Formula  Space group  Functional  Remark  Result  measured
sodium metaborate  R-3c  r²SCAN  -  formation energy -2.4 eV atom⁻¹  formation enthalpy -977 kJ/mol (298 K)
PbFCl-type barium fluoride chloride  -  rVV10  -  formation energy -3.5 eV atom⁻¹  -
Tl2BiP2S7  C2/c  optB86b-vdW  -  V/N 25 A^3/atom  volume 25.30 Å³/atom (175 K, diffraction)
alpha-Bi2O2(SeO3)  -  revPBE+D3  of the electrons alone, at long wavelengths  refractive index n 2.28; birefringence Δn 0.132  -